HSE06+D3(BJ) gives As (space group C2/m) a bulk modulus B of 64 GPa. When As (R-3m) is measured, the bulk modulus is 41.2 GPa (single crystal, single-crystal X-ray diffraction in helium at room temperature).